{"formula": "orthorhombic LiMnPO4", "sg": "Pnma", "xc": "hybrid DFT (HSE06)", "largest atomic moment [μB]": 4.25, "magnetisation [T]": 0.00, "lead of parallel spins over the best other order [meV per magnetic atom]": -14, "experiment": "ordered moment 4.29 μB (for Mn)"}
{"formula": "orthorhombic CeNb3O9", "sg": "Ima2", "xc": "DFT (r2SCAN)", "formation energy [eV/atom]": -3.07}
{"formula": "tetragonal Cs2RbMnF6", "sg": "I4/mmm", "xc": "r2SCAN+U", "remark": "the magnetic order is undecided", "magnetic moment [μB/atom]": 0.40}
{"formula": "monoclinic La4Pb5", "sg": "C2/m", "xc": "DFT (r2SCAN)", "magnetic moment [μB/atom]": 0.00}
{"formula": "triclinic P4N3Cl11", "sg": "P1", "xc": "r2SCAN+D4", "computed least direct gap [eV]": 3.49}
{"formula": "hexagonal CaHfN2", "sg": "P6_3/mmc", "xc": "hybrid DFT (HSE06)", "volume [Å³/atom]": 13.0}
{"formula": "orthorhombic Cs2KAuSe2", "sg": "Ibam", "xc": "DFT-PBEsol", "density [g/cm³]": 5.15}
{"formula": "cubic Fr2CdNiF6", "sg": "Fm-3m", "xc": "r2SCAN+U", "volume [Å³/atom]": 16.7}
{"formula": "monoclinic MgVO4H2", "sg": "P2_1/c", "xc": "hybrid DFT (HSE06)", "computed band gap [eV]": 2.58}
{"formula": "monoclinic Li2ZrV2O5", "sg": "C2/c", "xc": "DFT (r2SCAN)", "lead of parallel spins over the best other order [meV per magnetic atom]": -297}
{"formula": "monoclinic Li3FeNbO5", "sg": "C2/c", "xc": "r2SCAN+U", "remark": "the magnetic order is undecided", "magnetic moment [μB/atom]": 0.40}
{"formula": "monoclinic Ta3Nb5N12", "sg": "Pm", "xc": "DFT (r2SCAN)", "density [g/cm³]": 9.75, "energy above competing phases [meV/atom]": 45, "cohesive energy [eV/atom]": 6.85, "states at Fermi level [per eV per atom]": 0.17}